First-principles data

| Formula | Symmetry | Case | Theory | Remark | Volume [Å³ per atom] | measured |
|---|---|---|---|---|---|---|
| In3Ga2N5 | I-4m2, no. 119 | - | r²SCAN | - | 13.8 | - |
| gamma-MnS | - | at 1 GPa | BLYP | not the ground state | 23.3 | MnS (F-43m) at ambient pressure: volume = 21.95 Å³/atom (diffraction) |
| Mg3BN3 | P4/mmm, no. 123 | (100) plane strained biaxially by +1.5% | HSE06 | - | 10.9 | unstrained Mg3BN3 (P63/mmc): volume = 12.46 Å³/atom (diffraction) |
| CuInTe2 | Pmn21, no. 31 | (001) plane strained biaxially by -1.5% | PET-OMAD-S (machine-learned potential) | - | 29.5 | unstrained CuInTe2 (I-42d): volume = 29.33 Å³/atom (diffraction) |
| HfWN2 | P-6, no. 174 | (10-10) plane strained biaxially by +0.8% | PBEsol | - | 11.5 | - |
| CuGa2Te4 | I-42m, no. 121 | initial structure Fmm2 | HSE06 | - | 29.4 | - |
| Ta7Ge | Pm-3 | - | WC | - | 17.5 | - |
| BaBi2 | Fd-3m | - | BEEF-vdW | - | 38.0 | - |
| ZrTl6 | Fm-3m, no. 225 | - | r²SCAN | - | 28.2 | - |
| WAl4 | I4/m, no. 87 | - | r²SCAN | - | 15.1 | - |
| Pb4STe3 | R-3m, no. 166 | (0001) plane strained biaxially by -3% | GFN1-xTB (tight binding) | - | 27.7 | - |
| Sn2VSe4Te2 | P3m1, no. 156 | - | r2SCAN+rVV10 | - | 25.9 | - |
| ZrNb2Si3Ge3 | C2, no. 5 | - | HSE06 | - | 15.8 | - |
| Cu4AlInS6 | Cm, no. 8 | uniaxially strained by -2% along [001] | HISS | - | 18.9 | - |
| ZrNbC | P-3m1, no. 164 | at 10 GPa | r2SCAN-L | - | 14.8 | - |
| ZnTe | P63/mmc, no. 194 | - | rSCAN | - | 23.7 | ZnTe (F-43m): volume = 28.22 Å³/atom (diffraction) |
| B6As5Sb | Pm, no. 6 | (100) plane strained biaxially by -3% | HSE06 | - | 13.6 | - |
| C18H15NO2 | P21 | at 1.5 GPa | HSE06+D3 | - | 8.5 | C18H15NO2 (P21) at ambient pressure: volume = 9.53 Å³/atom (193 K, diffraction) |
| Nb8Fe | I4/mmm, no. 139 | - | r²SCAN | - | 17.1 | - |
| TaNb4Ru5 | P2/m | +2.4% uniaxial strain along [001] | PBEsol | - | 15.6 | - |
| CaSiF6 | R-3, no. 148 | - | PBEsol | - | 14.0 | - |
| Hg2Cd4S3Se3 | P3m1, no. 156 | at 2 GPa | MACE-MPA-0 (machine-learned potential) | - | 27.4 | - |
| ZnO | R3m, no. 160 | - | PBEsol | - | 11.9 | ZnO (P63mc): volume = 11.90 Å³/atom (298 K, diffraction) |
| Ti3TaTl2C2 | P3m1, no. 156 | at 1.5 GPa | MACE-MPA-0 (machine-learned potential) | - | 15.6 | - |
| C6H6INO | P21, no. 4 | - | SevenNet-l3i5+D3(BJ) (machine-learned potential) | - | 11.2 | - |
| MgCd2Hg2Te5 | R3m, no. 160 | - | PBEsol | - | 34.2 | - |
| Sc5Ag4In | P4/mmm | - | r2SCAN-L | - | 20.6 | - |
| Y3NiZn2Al3 | P-62m, no. 189 | uniaxially strained by +1% along [0001] | vdW-DF3-opt1 | - | 19.0 | - |
| Al2Zr2TeSe | P4mm, no. 99 | - | r²SCAN | - | 22.0 | - |
| AgCu2S2O10 | C2/m | -1% uniaxial strain along [010] | r²SCAN | - | 11.9 | - |
| NaInP | P-1, no. 2 | - | LDA | - | 22.8 | - |
| NaRhS2 | R-3m, no. 166 | - | PET-OMat-S (machine-learned potential) | - | 18.0 | - |